According to r2SCAN, SrAgO2 [P4/mmm] has an incompressibility of 106 GPa.
At the LDA level, InPS4 [I-4] (+1.5% uniaxial strain along [001], other dimensions held) shows a theoretical band-gap energy of 2.18 eV. Measurements on unstrained InPS4 (I-4) find a band gap of 3.44 eV.